BaSm2ZnO5 (Pnma): calculated and measured properties

Volume
- calculated, r2SCANh: 14.53 Å³/atom
- calculated, r2SCAN0: 14.43 Å³/atom
- calculated, PBE: 14.95 Å³/atom
- calculated, HSE06: 14.58 Å³/atom
- calculated, PBE+D3: 14.61 Å³/atom
- calculated, LDA: 13.88 Å³/atom
- calculated, r2SCAN+D3: 14.44 Å³/atom
- calculated, revPBE: 15.29 Å³/atom
- calculated, r2SCAN: 14.59 Å³/atom
- calculated, HSEsol: 14.17 Å³/atom
- calculated, r2SCAN+D4: 14.49 Å³/atom
- calculated, PBEsol: 14.31 Å³/atom
- calculated, BLYP: 15.54 Å³/atom
- calculated, PBE0: 14.58 Å³/atom
- measured: 14.59 Å³/atom (diffraction)
- measured: 14.66 Å³/atom (diffraction)
- measured: 14.64 Å³/atom (diffraction)

Static dielectric constant
- calculated, revPBE+D3: 24
- calculated, PBE: 27.4
- calculated, RPBE: 33
- calculated, HSE06: 23.6
- calculated, LDA: 21.7
- calculated, PBE0: 23.2
- calculated, r2SCANh: 20.9
- calculated, r2SCAN+rVV10: 20.2
- calculated, BLYP: 31.7
- calculated, r2SCAN+D3: 20.6
- calculated, r2SCAN: 21.5
- calculated, PBE+D3: 24.1
- calculated, r2SCAN+D4: 21.1
- calculated, PBEsol: 23.9
- measured: 18.5 (ceramic, microwave frequency (GHz))
- measured: 19.5 (ceramic, at microwave frequency)